First-principles data

Compound	Symmetry	System	Functional	Remark	Result	lab value
Bi (bismuth)	P63/mmc, no. 194	-	PET-OMAD-S (machine-learned potential)	doubtful	structural energy difference relative to the C2/m form 111.0 meV/atom	-
KNaH2S2	Pm	-0.5% biaxial strain in the (001) plane	r2SCAN	without LO-TO splitting	maximum zone-center phonon frequency (no LO-TO splitting) 2650 cm⁻¹	-
Na2CuCrF6	Pnnm, no. 58	-	PBE+U	-	formation energy from the elements -2.68 eV/atom	-
ordered Hf0.5Zr0.5O2	Pc, no. 7	-	r2SCAN	-	theoretical VBM–CBM gap 4.51 eV	-
Cs3IBr2	P-6m2	-	PBE	without LO-TO splitting	maximum zone-center phonon frequency (no LO-TO splitting) 90 cm⁻¹	-
TaMo3N4	P2/m, no. 10	+2.25% strain along the [001] axis, no transverse cell relaxation	r2SCAN	-	theoretical VBM–CBM gap 0.00 eV	-
AuSe2NbO7	Cmcm, no. 63	-	MACE-MPA-0+D3(BJ) (machine-learned potential)	-	formation energy from the elements -1.30 eV/atom	-
IrCu	R-3m	on the lattice of CoCu	PBEsol	-	average distance from each atom to its closest neighbor 2.461 angstrom; Ir-site bond length averaged over the 12 nearest neighbours 2.487 angstrom	-
ordered WS0.25Te1.75	Pm, no. 6	-	rVV10	-	hole effective mass (harmonic mean over directions) 1.561 mₑ	-
ordered W0.5Mo0.5S2	-	2D form, uniaxial strain εxx = +2%, x ∥ shortest lattice vector	Stillinger-Weber (force field)	-	strain energy 3.757 meV/atom; 2D uniaxial stress σ (positive in tension) 2.107 N/m	-
MgPb	P4/mmm	-	PBE+D3(BJ)	-	volume per atom 24.9 A^3/atom	-
CdI2-type tin diselenide	-	uniaxially strained by +1% along [11-20]	PBE+D3(BJ)	-	strain energy 0.687 meV/atom; uniaxial stress (tension positive) 0.848 GPa	-
CaMn4O8	R-3m, no. 166	+1% (0001) biaxial strain, out-of-plane dimension fixed	PBEsol	-	theoretical VBM–CBM gap 0.00 eV	-
TiAl3N4	P-43m, no. 215	-	WC	-	DOS within ~0.2 eV of EF 0.468 states/eV per atom; maximum local spin moment 0.107 μ_B	-
KNbSe3	R3m	-	r2SCAN	-	hole effective mass (harmonic mean over directions) 0.515 mₑ	-
HfN	F-43m	+1% biaxial strain in the (110) plane	PET-MAD-S 1.6 (machine-learned potential)	-	strain energy 3.028 meV/atom; mean in-plane stress σ∥ (positive = tensile) 3.082 GPa	-
Al3AsSb2	P3m1, no. 156	-	PBE	-	me* 0.09 mₑ	-
Bi2Sb	C2/m	-	rev-vdW-DF2	-	theoretical VBM–CBM gap 0.00 eV	-
CaFeV3O8	Cmc21, no. 36	-	PBE+U	-	formation energy from the elements -2.44 eV/atom	-
full-Heusler TiCo2Sn	-	P = 4.5 GPa	PBEsol	-	mean Fermi velocity ⟨vF⟩ 2.900 10⁵ m/s; maximum local spin moment 1.007 μ_B	TiCo2Sn (Fm-3m) at ambient pressure: ordered moment 1.03 μB (for Co, Moment per Co)
WMo3S3Te5	Pm	at 3 GPa	rev-vdW-DF2	doubtful	hole effective mass (harmonic mean over directions) 1.914 mₑ	-
ordered BeTe0.5S0.5	P-4m2, no. 115	-	AM05	-	hole effective mass (harmonic mean over directions) 0.319 mₑ; modulus of rigidity (Hill average) 51.72 GPa; E_Hill 126.9 GPa; elastic stiffness c11 156.7 GPa; elastic stiffness c12 24.94 GPa	-
TiSnS3Se	P3m1, no. 156	-	LDA	-	formation energy from the elements -0.91 eV/atom	-
TiMo2CN2	P-3m1, no. 164	-	vdW-DF-cx	doubtful: it includes the strain energy of another functional's geometry	formation energy from the elements -0.91 eV/atom	-
SrZrO2Te	P4/mmm, no. 123	-	MACE-MPA-0 (machine-learned potential)	-	formation energy from the elements -2.24 eV/atom	-
Sc6GaN7	R-3m	-	PBEsol	doubtful: the gap is so narrow that the bands may be crossed or inverted	theoretical VBM–CBM gap 0.10 eV	-
SbNbS4	Cmmm, no. 65	-	r2SCAN	-	theoretical VBM–CBM gap 0.00 eV	-
Mg2Zn3S4Se	R3m, no. 160	uniaxially strained by +1.5% along [11-20]	PBE	-	me* 0.18 mₑ	-
ZnSiN2 (zinc silicon nitride)	P3m1, no. 156	uniaxially strained by +1.6% along [1-100]	GW (G0W0@PBE)	-	theoretical min. direct gap 1.599 eV	-
ordered Ga0.5Al0.5Sb	R3m, no. 160	+1% (0001) biaxial strain	LDA	-	strain energy 2.170 meV/atom; mean in-plane stress σ∥ (positive = tensile) 1.214 GPa	-
Cs2PdAgF6	Fm-3m, no. 225	-	PBE	-	volume per atom 18.2 A^3/atom	-
FeCo2As2O9	I4cm, no. 108	-	PBE+U	-	volume per atom 14.8 A^3/atom	-